DFT results

MVS run on AuBSe2 [#122] finished: effective mass of electrons = 0.16 m_0
PBEsol+DMFT run on NbMo3Se6Te2 [#156] finished: maximum long-time d-shell magnetic moment in the paramagnetic phase = 0.277 μB, largest unscreened (instantaneous) d-shell local moment = 1.772 μB, mass enhancement m*/m = 1.138
PET-OMat-S (machine-learned potential) run on Sc2Ir4SnGe [P4/nmm] finished: bulk modulus = 184 GPa
LDA run on strontium hafnium iron germanide SrHfFe4Ge4 [#12] finished: net magnetic moment μ = 0.6 Bohr magnetons per atom
GGA-PBEsol run on ordered Sn0.375Ge0.25Si0.375 [#156] finished: enthalpy of formation = 0.2 eV/atom
r²SCAN-L run on cubic perovskite potassium tantalate, -1% isotropic strain within the (110) plane finished: cell volume per atom = 13 Å³/atom [lab value: unstrained KTaO3 (Pm-3m): volume 12.69 Å³/atom (298 K, diffraction)]
GGA-PBEsol run on ZrGe [F-43m] finished: enthalpy of formation = 0.3 eV/atom
PET-MAD-S 1.6 (machine-learned potential) run on Ti2Ge [I4/mcm] finished: enthalpy of formation = -0.6 eV/atom
GGA-PBEsol run on Cd5OTe4 [#119] finished: direction-averaged hole mass mh (harmonic mean) = 0.740 m_0, Voigt–Reuss–Hill shear modulus = 11.62 GPa, Young's modulus (Voigt–Reuss–Hill average) = 32.27 GPa, elastic stiffness c11 = 75.51 GPa, elastic stiffness c12 = 39.17 GPa
PET-OMAD-S (machine-learned potential) run on Pb4Ga4GeS12 [#114], +2.4% isotropic strain within the (001) plane finished: cell volume per atom = 24 Å³/atom [lab value: unstrained Pb4Ga4GeS12 (P-421c): volume 23.43 Å³/atom (293 K, diffraction)]
HSE run on cadmium mercury zinc telluride CdHg3Zn3Te7 [#160] finished: calculated energy band gap = 0.8 eV
GGA-PBEsol run on intermetallic MgHfPtZn [#111] finished: bulk modulus = 130 GPa
r²SCAN run on sodium magnesium tin sulfide Na2MgSnS4 [#121] (remark: doubtful) finished: direction-averaged hole mass mh (harmonic mean) = 0.829 m_0
r²SCAN run on niobium vanadium selenide Nb3VSe10 [#6] finished: enthalpy of formation = -0.6 eV/atom
r²SCAN+SOC run on NiAg5In4 [C2/m], +2.4% biaxial strain in the (001) plane, other dimensions held finished: calculated energy band gap = 0.0 eV
r²SCAN run on intermetallic PdNi [#63], alternating spin-up and spin-down (100) planes finished: calculated energy band gap = 0.0 eV
r²SCAN run on Ca4Ag3Ge [R-3m], -0.8% uniaxial strain along [11-20] finished: N(E) within ~0.2 eV of EF = 0.416 states/eV per atom, strain energy = 0.343 meV atom⁻¹, σ_uniaxial (tensile > 0) = -0.526 GPa
WC run on silver aluminum sulfide [#156], -1% strain applied along the [11-20] axis finished: cell volume per atom = 18 Å³/atom [lab value: unstrained AgAlS2 (P3m1): volume 18.14 Å³/atom (diffraction)]
LDA run on BaWO4 [Cmcm] (remark: doubtful: it includes the strain energy of another functional's geometry) finished: enthalpy of formation = -2.9 eV/atom [lab value: BaWO4 (I41/a): formation enthalpy -407 kcal/mol (298 K)]
GGA-PBEsol run on iron aluminum nitride Fe6Al2N [#123] finished: spin polarization near the Fermi level = -27.87 %, largest single-site spin moment (m_max) = 2.207 μB, MAE (positive for easy axis) = -0.016 meV atom⁻¹, magnetocrystalline anisotropy constant K (K > 0 for an easy axis) = -0.238 MJ/m³, orbital moment of the most magnetic element = 0.037 μB
PET-OMat-S (machine-learned potential) run on intermetallic W5TiNi2 [#115] finished: enthalpy of formation = 0.1 eV/atom
LAK run on gallium scandium oxide GaScO3 [#160] finished: enthalpy of formation = -2.7 eV/atom
HSE run on Li4Sc3InTe8 [C2/m] finished: effective mass of electrons = 0.23 m_0
LDA run on MnFe5Pt2 [I4/mmm] finished: N(E) within ~0.2 eV of EF = 1.400 states/eV per atom, spin polarization near the Fermi level = -18.17 %, largest single-site spin moment (m_max) = 2.624 μB